Zn3Te2Se in Imm2, #44, temperature: 900, bands: hse06, carriers: holes, doping: 19 | AMSET without the carriers' screening of phonons (r2SCAN's bands fitted to HSE06's, with spin-orbit coupling) | hole mobility at 900 K (AMSET): 17 cm²/(V s) | second-best-axis μ_p at 900 K computed with AMSET: 15 cm²/(V s) | Fröhlich scattering fraction for holes in the impurity-free crystal at 900 K: 93 % | inverse hole lifetime due to polar phonons in the impurity-free crystal at 900 K: 163.2 per ps | AMSET-calculated mobility at 900 K for a hole concentration of 10¹⁹ cm⁻³: 15 cm²/(V s) | p-type conductivity at p = 10¹⁹ cm⁻³ and 900 K (AMSET): 24 S/cm
Mg4TeSe3 in P-43m, #215 | an optimally tuned hybrid (PBE-based, with a spin-orbit correction) | offset of the lowest direct gap above the band gap, calculated with the optimally tuned hybrid: 0.00 eV
xenotime erbium(III) phosphate, wavelength: 150, thickness: 2000, diameter: 50, bias: 5, gap: HSE06, bands: semilocal, shift: -2 | AMSET (on r2SCAN's bands) (remark: with an input set by hand) | electron mobility in the photodiode: 9.9 cm²/(V s) | hole mobility in the photodiode: 3.3 cm²/(V s)
Ti6O2N in P-31m, #162 | r²SCAN | G-modulus: 102 GPa | modulus of elasticity in tension: 263 GPa
ScAsO3 in R3m, #160 | HSE | magnetic moment per atom: 0.00 μB per atom
Zr5Rh2 in C2/c | r²SCAN | magnetic moment per atom: 0.00 μB per atom
ε-tantalum(III) nitride in P-62m, #189 | r²SCAN | cell volume per atom: 11.4 Å³/atom; vs observed: volume 11.34 Å³/atom (diffraction)
Ba2ZnN2 (barium zinc nitride) in I4/mmm, #139 | Boltzmann equation in r2SCAN | fraction of the phonon thermal conductivity carried by interband tunneling at 300 K (r2SCAN BTE): 7.00 % | r2SCAN Boltzmann-transport lattice thermal conductivity anisotropy (highest/lowest direction) at 300 K: 1.23 | lowest principal lattice thermal conductivity at 300 K from the phonon Boltzmann equation with r2SCAN force constants: 2.62 W/m·K | mean relative spectral width of the phonon modes at 300 K from Boltzmann transport theory at the r²SCAN level: 4.40 % | r2SCAN direction-averaged lattice thermal conductivity κ_L at 300 K: 2.83 W/m·K